Computed values

## rhombohedral SnTl₄Se₈ (R3m, no. 160)
r2SCAN meta-GGA results
cell volume per atom: 29 Å^3/atom

## monoclinic BaTeCl₆ (C2, no. 5)
r2SCAN meta-GGA results
cell volume per atom: 31 Å^3/atom

## NiAs-type BeTe, external pressure of 10 GPa
DFT (PBEsol) results
cell volume per atom: 17 Å^3/atom

## HfPt2Se6 (C2/m)
r²SCAN+D3(BJ) results
cell volume per atom: 23 Å^3/atom

## Zr3PtS6Se2 (P3m1)
MACE-MPA-0+D3(BJ) (machine-learned potential) results
cell volume per atom: 22 Å^3/atom

## tetragonal BeCuSe₂ (I4̄2d, no. 122), uniaxial [110] strain of -1%
PET-OMat-S (machine-learned potential) results
cell volume per atom: 19 Å^3/atom

## orthorhombic CClF₃ (Cmc2₁, no. 36), external pressure of 3 GPa
rVV10 results
cell volume per atom: 13 Å^3/atom

## güggenite (Cu₂MgO₃)
DFT (PBEsol) results
cell volume per atom: 10 Å^3/atom
measured: volume 9.94 Å³/atom (diffraction)

## orthorhombic SnPt₃Y₃ (Cmcm, no. 63)
r2SCAN meta-GGA results
remark: doubtful: it relaxed to a cell whose proportions differ from the given one's by over 8%
cell volume per atom: 23 Å^3/atom

## monoclinic AgCuSi₄Sb₆ (Cm, no. 8)
SevenNet-0 (machine-learned potential) results
cell volume per atom: 28 Å^3/atom

## RuPt (Pm-3m)
DFT (PBEsol) results
cell volume per atom: 15 Å^3/atom

## monoclinic NbBi₂NaSe₆ (C2/m, no. 12)
SevenNet-l3i5 (machine-learned potential) results
cell volume per atom: 30 Å^3/atom